Calculated properties

Formula	Space group	Theory	Remark	Result	measured
Zr2CrAg	P4/mmm	MACE-MPA-0 (machine-learned potential)	doubtful: it relaxed to a cell whose proportions differ from the given one's by over 8%	atomic volume 18.8 Å^3/atom	-
Be2Sn2P3Bi	C2	DFT-PBEsol	-	electronic density of states near the Fermi level (within about 0.2 eV) 0.018 states/eV per atom; shear modulus (VRH average) 41.64 GPa; isotropic Young's modulus in the Voigt–Reuss–Hill (VRH) scheme 103.7 GPa; Poisson's ratio (Hill) 0.245; longitudinal acoustic velocity (polycrystalline average) 4.814 km/s; speed of sound (shear waves, polycrystal) 2.798 km/s	-
Sr3V2O8	R-3m	DFT (r2SCAN)	-	me* 2.21 mₑ	-
SnS	P21/m	rVV10	-	atomic volume 25.6 Å^3/atom	SnS (Pnma): volume = 24.19 Å³/atom (diffraction)